We ran TASK on TiSn2GeO8 in Cmm2 and found that its m_e* is 1.17 m₀.
We ran DFT (PBEsol) on trigonal ordered In0.5Al1.5BN3 in P3m1 and found that its orientationally averaged effective hole mass (harmonic average) is 0.701 m₀.
We ran DFT (PBEsol) on PbGeSi4N8 in Pm and found that its m_e* is 0.51 m₀.
We ran DFT (PBE) on CuSnO2 in Imma (remark: not the ground state) and found that its density of states within about 0.2 eV of the Fermi energy is 0.363 states/eV per atom, its spin polarization near E_F is 13.52 % and its maximum spin magnetic moment on a single atom is 0.427 μB.
We ran DFT (PBE) on rhombohedral HfMoCN in R3m and found that its density of states within about 0.2 eV of the Fermi energy is 0.396 states/eV per atom and its Fermi-surface average of v_F is 4.998 10⁵ m/s.
When CuCr4VS8 in F-43m (+3% biaxial strain in the (001) plane, other dimensions held) is calculated with DFT (PBE) (remark: not the ground state), the net magnetic moment μ is 0.7 μB/atom.
We ran DFT (LDA) on tetragonal TlCuSnN2 in P-4m2 and found that its ΔH_f is 0.6 eV atom⁻¹.
When chalcopyrite CuTlSe2 (-0.75% isotropic strain within the (001) plane) is calculated with DFT (PBEsol), the lattice parameter a is 5.798 Å, the c is 11.90 Å, the mass density is 7.072 g cm⁻³, the nearest-neighbor distance averaged over all atoms is 2.465 Å, the shortest bond length from Tl to its first coordination sphere is 2.698 Å and the largest Tl–ligand distance in the first coordination shell is 2.698 Å. Measurements on unstrained CuTlSe2 (chalcopyrite, I-42d) find a = 5.844, c = 11.65 Å (298 K, low-temperature form). Measurements on unstrained CuTlSe2 (chalcopyrite, L.T., I-42d) find a density of 7.11 g/cm³.
When trigonal Ge3C in P3m1 is calculated with DFT (PBE), the ΔH_f is 0.5 eV atom⁻¹.
We ran DFT (PBEsol) on tetragonal CsAg2In2As3 in P-4m2 (-0.75% isotropic strain within the (001) plane) and found that its energy difference ΔE with respect to the unstrained lattice is 0.631 meV atom⁻¹ and its ⟨σ_∥⟩ (tension positive) is -0.512 GPa.
We ran AM05 on LaCuOSe in P4/nmm and found that its mean atomic volume is 18 Å3/atom. Measurements on it find a volume of 18.19 Å³/atom (diffraction).
When hexagonal ordered Sn0.25Ge0.75Br2 in P-6m2 is calculated with rev-vdW-DF2, the mean atomic volume is 33 Å3/atom.